Task: estimate the r2SCAN meta-GGA result for TiCr2Ir3 in P42/mcm.
Answer: ΔEf -0.50 eV/atom

Q: What does r2SCAN meta-GGA give for Rh5BeAl4 in P4/mmm, #123?
A: The ΔEf is -1.08 eV/atom.

Task: estimate the r2SCAN+U result for Ni2HfO5 in Cmcm, #63.
Answer: theoretical density 6.79 g/cc, decomposition energy (negative if stable) 185 meV/atom and DOS at EF 0.29 per eV per atom

Task: estimate the r2SCAN+U result for Li13Mn17O40 in P-1, #2 (remark: not an altermagnet).
Answer: current spin polarization along the optimal direction 0.00 %, maximum altermagnetic spin splitting 0.00 eV and mean altermagnetic band splitting 0.000 eV

Q: What does r2SCAN+rVV10 give for CoAu2Te5 in P-1, #2?
A: The theoretical density is 8.85 g/cc, the decomposition energy (negative if stable) is 48 meV/atom, the atomisation energy per atom is 3.21 eV/atom and the DOS at EF is 0.34 per eV per atom.

Task: estimate the r2SCAN+rVV10 result for Ru3AlSn4 in P-4n2 (no spin).
Answer: theoretical density 9.34 g/cc, atomisation energy per atom 4.93 eV/atom and DOS at EF 0.602 per eV per atom

Task: estimate the derived from G₀W₀@HSE06 result for Cs4WS5 in P2_1/m, #11.
Answer: Eg(G0W0) − Eg(HSE06) 1.05 eV

Q: What does r2SCAN+rVV10 give for La2SbO5 in P2_1, #4?
A: The theoretical density is 6.41 g/cc, the decomposition energy (negative if stable) is 118 meV/atom and the atomisation energy per atom is 6.13 eV/atom.

Task: estimate the r2SCAN meta-GGA result for Sr2CoRh3 in R-3m, #166.
Answer: theoretical density 8.02 g/cc, decomposition energy (negative if stable) 63 meV/atom, atomisation energy per atom 4.26 eV/atom and DOS at EF 0.68 per eV per atom

Task: estimate the r2SCAN+U result for FeCrO3 in Pnma.
Answer: theoretical density 4.80 g/cc and decomposition energy (negative if stable) 39 meV/atom
Experiment gives FeCrO3 (R-3c) a density of 5 g/cm³.

Q: What does derived from r2SCAN and from AFQMC on cohesion (with the RPA's size correction) give for BeScON in P3m1?
A: The E_coh/V (AFQMC) is 0.639 eV/Å³.

Task: estimate the r2SCAN+U+rVV10 result for CaCuO2 in Cmmm, #65.
Answer: net magnetization 0.00 μB per atom

Task: estimate the r2SCAN meta-GGA result for La3Co4Ni11 in Cmmm, #65.
Answer: ΔEf -0.16 eV/atom

Task: estimate the revTPSS result for ScNbFe3Co in R3m.
Answer: ΔEf -0.18 eV/atom

Q: What does r2SCAN meta-GGA give for CoRhGe in Cmcm, #63?
A: The net magnetization is 0.00 μB per atom.

Q: What does r2SCAN meta-GGA give for the (001) surface plane of CrRhPt2 in P4/mmm, #123?
A: The surface energy σ is 2.30 J/m2.

Task: estimate the r2SCAN+rVV10 result for WSb2Se5 in P2_1/c, #14.
Answer: ΔEf -0.36 eV/atom

Q: What does r2SCAN meta-GGA give for Fe2Ga4Al in P4/mbm, #127?
A: The volume per atom is 14.5 Å³/atom.

Q: What does r2SCAN meta-GGA give for ordered Ga1.5Al0.5O3 in Pna2_1, #33?
A: The computed minimum vertical gap between the valence and conduction bands is 3.66 eV.
Experimentally, Ga1.5Al0.5O3 (alloy, monoclinic beta, C2/m) has a band gap of 5.15 eV (film, XPS energy loss onset).

Q: What does r2SCAN+U give for CdMnO3 in Pnma, #62 (remark: the magnetic order is undecided)?
A: The maximum on-site magnetic moment is 2.71 μB, the magnetization is 0.68 T and the energetic preference for ferromagnetism over the lowest-lying alternative ordering is 1 meV per magnetic atom.

Q: What does r2SCAN meta-GGA give for NiB2 in P6/mmm, #191?
A: The theoretical density is 5.66 g/cc and the atomisation energy per atom is 5.53 eV/atom.

Task: estimate the HSE06+D3 result for ScNbF7 in P2_1, #4.
Answer: computed electronic band gap 2.99 eV

Task: estimate the HSE06 hybrid DFT result for ordered Sr0.5Ca0.5S in P4/nmm, #129.
Answer: computed minimum vertical gap between the valence and conduction bands 3.42 eV

Task: estimate the QSGW result for Cs5ZrTiF13 in P3m1.
Answer: computed electronic band gap 8.90 eV

Task: estimate the PBEsol+DMFT at 600 K with a fixed double counting result for WMn3Al4Si4 in C2, #5.
Answer: magnetic-ion share of the DMFT DOS at the gap edge where that share is smaller (0 if gapless or if a wide band sets the gap) 0.00 %

Q: What does r2SCAN meta-GGA give for ordered BiTe0.5Se2.5 in P-1, #2?
A: The computed electronic band gap is 0.91 eV.

Q: What does r2SCAN meta-GGA give for LiPbMnTa2S5 in P3m1, #156?
A: The bulk modulus B is 78 GPa.

Task: estimate the r2SCAN meta-GGA result for the (103) surface plane of Zr2SnO2 in I4/mmm, #139.
Answer: surface energy σ 1.04 J/m2

Q: What does r2SCAN+U give for CdNi3XeO8 in R-3m, #166?
A: The net magnetization is 0.00 μB per atom.

Task: estimate the r2SCAN meta-GGA result for TiCu3Au2 in P4/mmm, #123 (remark: the magnetic order is undecided).
Answer: maximum on-site magnetic moment 0.75 μB

Q: What does the relaxation of a second structure type (r2SCAN) give for NaRaP in P63/mmc?
A: The DFT energy gap shift ΔEg on adopting the C1_b (half-Heusler) structure is -0.21 eV and the relative change in volume on going to the half-Heusler phase is 15.2 %.

Task: estimate the r2SCAN+U result for Ga2O3 in C2/c.
Answer: ΔEf -2.17 eV/atom
In the lab, Ga2O3 (C2/m) shows a formation enthalpy of -255.8 kcal/mol (298 K, combustion).